Calculated properties

Calculations on Ca2Fe2As2N (C2/m, no. 12) with r2SCAN meta-GGA yield a gap slope with pressure of -25.5 meV/GPa, a calculated gap slope with log volume of 1.77 eV, a calculated least direct gap slope with log volume of 2.01 eV, a log moment slope with log volume of 0.49 and a hydrostatic bulk modulus of 69.2 GPa.
Calculations on Bi4VTe7 (P-3m1, no. 164) with r2SCAN+rVV10 yield a gap slope with pressure of 35.5 meV/GPa, a calculated gap slope with log volume of -1.04 eV, a calculated least direct gap slope with log volume of -0.01 eV, a log moment slope with log volume of 0.03 and a hydrostatic bulk modulus of 29.3 GPa.
With r2SCAN meta-GGA, we obtain for Pr6N3S4Br (Pnma, no. 62) (remark: 4f levels left out) a gap slope with pressure of -5.3 meV/GPa, a calculated gap slope with log volume of 0.40 eV, a calculated least direct gap slope with log volume of 0.06 eV and a hydrostatic bulk modulus of 75.6 GPa.
Calculations on C2H18F6N8O2Si (P-1, no. 2) with r2SCAN+rVV10 yield a gap slope with pressure of 96.0 meV/GPa, a calculated gap slope with log volume of -1.97 eV, a calculated least direct gap slope with log volume of -2.57 eV and a hydrostatic bulk modulus of 20.5 GPa.
Calculations on C10H10Br4MnN2 (C2/c) with r2SCAN+rVV10 yield a gap slope with pressure of -8.0 meV/GPa, a calculated gap slope with log volume of 0.18 eV, a calculated least direct gap slope with log volume of 0.30 eV, a log moment slope with log volume of 0.04 and a hydrostatic bulk modulus of 21.9 GPa.
Calculations on CuCrZrS4 (P2/m, no. 10) with r2SCAN meta-GGA yield a gap slope with pressure of -25.4 meV/GPa, a calculated gap slope with log volume of 1.79 eV, a calculated least direct gap slope with log volume of 1.79 eV, a log moment slope with log volume of 0.26 and a hydrostatic bulk modulus of 70.4 GPa.
With r2SCAN+U, we obtain for La2MoO5 (P4/m, no. 83) a gap slope with pressure of -17.2 meV/GPa, a calculated gap slope with log volume of 2.24 eV, a calculated least direct gap slope with log volume of 2.24 eV, a log moment slope with log volume of 3.85 and a hydrostatic bulk modulus of 130 GPa.
With r2SCAN meta-GGA, we obtain for CaZrSi2O7 (C2, no. 5) a gap slope with pressure of 35.3 meV/GPa, a calculated gap slope with log volume of -5.10 eV, a calculated least direct gap slope with log volume of -4.65 eV and a hydrostatic bulk modulus of 145 GPa.
Calculations on La2Cu2O2TeS (P4mm) with r2SCAN meta-GGA yield a gap slope with pressure of -9.7 meV/GPa, a calculated gap slope with log volume of 0.77 eV, a calculated least direct gap slope with log volume of 0.77 eV and a hydrostatic bulk modulus of 79.0 GPa.
With r2SCAN meta-GGA, we obtain for Ca3P6O6N8 (P-3, no. 147) a gap slope with pressure of 36.9 meV/GPa, a calculated gap slope with log volume of -3.49 eV, a calculated least direct gap slope with log volume of -3.55 eV and a hydrostatic bulk modulus of 94.4 GPa.
With r2SCAN meta-GGA, we obtain for Ba3OsN3 (P63/m, no. 176) a gap slope with pressure of 12.0 meV/GPa, a calculated gap slope with log volume of -0.66 eV, a calculated least direct gap slope with log volume of -0.27 eV, a log moment slope with log volume of 0.40 and a hydrostatic bulk modulus of 54.9 GPa.
Calculations on K2CoP4O12 (Cc, no. 9) with r2SCAN+U yield a gap slope with pressure of -15.8 meV/GPa, a calculated gap slope with log volume of 0.61 eV, a calculated least direct gap slope with log volume of 0.60 eV, a log moment slope with log volume of 0.00 and a hydrostatic bulk modulus of 38.5 GPa.
Calculations on BaZn(SO4)2 (P-3) with r2SCAN meta-GGA yield a gap slope with pressure of 101 meV/GPa, a calculated gap slope with log volume of -4.63 eV, a calculated least direct gap slope with log volume of -4.80 eV and a hydrostatic bulk modulus of 46.0 GPa.
Calculations on ReNClF5 (P21/m, no. 11) with r2SCAN+rVV10 yield a gap slope with pressure of -93.7 meV/GPa, a calculated gap slope with log volume of 1.26 eV, a calculated least direct gap slope with log volume of 1.21 eV and a hydrostatic bulk modulus of 13.5 GPa.
Calculations on Ba2CuO2F (R-3m, no. 166) with r2SCAN meta-GGA yield a gap slope with pressure of -28.2 meV/GPa, a calculated gap slope with log volume of 1.29 eV, a calculated least direct gap slope with log volume of 1.18 eV and a hydrostatic bulk modulus of 45.8 GPa.
Calculations on AuIrTe2 (R-3m) with r2SCAN+rVV10 yield a gap slope with pressure of -19.6 meV/GPa, a calculated gap slope with log volume of 1.70 eV, a calculated least direct gap slope with log volume of -0.02 eV and a hydrostatic bulk modulus of 86.5 GPa.
With r2SCAN meta-GGA, we obtain for strontium copper oxychloride (I4/mmm, no. 139) a gap slope with pressure of 3.8 meV/GPa, a calculated gap slope with log volume of -0.20 eV, a calculated least direct gap slope with log volume of -0.08 eV, a log moment slope with log volume of 0.08 and a hydrostatic bulk modulus of 52.4 GPa.
With r2SCAN+U, we obtain for n = 3 Ruddlesden-Popper Ca4Mn3O10 a gap slope with pressure of 21.9 meV/GPa, a calculated gap slope with log volume of -3.77 eV, a calculated least direct gap slope with log volume of -4.05 eV, a log moment slope with log volume of 0.50 and a hydrostatic bulk modulus of 172 GPa.
With r2SCAN+rVV10, we obtain for BaSnOS (Pbcm, no. 57) a gap slope with pressure of -72.6 meV/GPa, a calculated gap slope with log volume of 2.06 eV, a calculated least direct gap slope with log volume of 2.22 eV and a hydrostatic bulk modulus of 28.4 GPa.
Experiment gives GaS (P63/mmc) a bulk modulus of 37 GPa. Calculations on GaS (C2/m) with r2SCAN+rVV10 yield a gap slope with pressure of -100 meV/GPa, a calculated gap slope with log volume of 2.30 eV, a calculated least direct gap slope with log volume of 2.03 eV and a hydrostatic bulk modulus of 22.9 GPa.
Calculations on Ba3La7Cr7Ti3O30 (P1, no. 1) with r2SCAN+U yield a gap slope with pressure of -10.3 meV/GPa, a calculated gap slope with log volume of 1.92 eV, a log moment slope with log volume of 0.22 and a hydrostatic bulk modulus of 186 GPa.
In the lab, KNbO3 (Amm2) shows a bulk modulus of 142 GPa (high-pressure X-ray diffraction). With r2SCAN meta-GGA, we obtain for tetragonal potassium niobate a gap slope with pressure of 6.6 meV/GPa, a calculated gap slope with log volume of -0.79 eV and a hydrostatic bulk modulus of 120 GPa.
Calculations on C13H16O (Cc, no. 9) with r2SCAN+rVV10 yield a gap slope with pressure of -114 meV/GPa, a calculated gap slope with log volume of 1.43 eV, a calculated least direct gap slope with log volume of 1.19 eV and a hydrostatic bulk modulus of 12.6 GPa.
Calculations on CuCoO2 delafossite with r2SCAN+U yield a gap slope with pressure of 7.6 meV/GPa, a calculated gap slope with log volume of -1.48 eV, a calculated least direct gap slope with log volume of -3.05 eV and a hydrostatic bulk modulus of 194 GPa.
With r2SCAN+rVV10, we obtain for monoclinic SiAs (C2/m) a gap slope with pressure of -199 meV/GPa, a calculated gap slope with log volume of 4.48 eV, a calculated least direct gap slope with log volume of 4.87 eV and a hydrostatic bulk modulus of 22.5 GPa.
With r2SCAN meta-GGA, we obtain for Sr2CaIrO6 (P21/c) a gap slope with pressure of -8.2 meV/GPa, a calculated gap slope with log volume of 1.02 eV, a calculated least direct gap slope with log volume of 0.88 eV, a log moment slope with log volume of 0.12 and a hydrostatic bulk modulus of 125 GPa.
With r2SCAN meta-GGA, we obtain for AgZn2F6 (C2/m, no. 12) a gap slope with pressure of -10.7 meV/GPa, a calculated gap slope with log volume of 0.88 eV, a calculated least direct gap slope with log volume of 0.58 eV, a log moment slope with log volume of -0.05 and a hydrostatic bulk modulus of 82.8 GPa.
With r2SCAN meta-GGA, we obtain for Tutton salt Rb2Mg(SeO4)2·6H2O a gap slope with pressure of 83.2 meV/GPa, a calculated gap slope with log volume of -2.09 eV, a calculated least direct gap slope with log volume of -2.22 eV and a hydrostatic bulk modulus of 25.1 GPa.
With r2SCAN+U, we obtain for CeOCl (P4/nmm) a gap slope with pressure of -48.6 meV/GPa, a calculated gap slope with log volume of 3.67 eV, a calculated least direct gap slope with log volume of 3.67 eV, a log moment slope with log volume of 0.03 and a hydrostatic bulk modulus of 75.5 GPa.
Calculations on Mg2Ta2O7 (P-1, no. 2) with r2SCAN meta-GGA yield a gap slope with pressure of 31.7 meV/GPa, a calculated gap slope with log volume of -3.73 eV, a calculated least direct gap slope with log volume of -3.51 eV and a hydrostatic bulk modulus of 118 GPa.
With r2SCAN meta-GGA, we obtain for Ba2ScHO3 (I4mm, no. 107) a gap slope with pressure of -25.3 meV/GPa, a calculated gap slope with log volume of 2.02 eV, a calculated least direct gap slope with log volume of 1.57 eV and a hydrostatic bulk modulus of 79.8 GPa.
Calculations on ordered Cd0.5Zn0.5Te0.5Se0.5 (P3m1, no. 156) with r2SCAN+rVV10 yield a gap slope with pressure of 10.6 meV/GPa, a calculated gap slope with log volume of -0.53 eV, a calculated least direct gap slope with log volume of -0.53 eV and a hydrostatic bulk modulus of 49.5 GPa.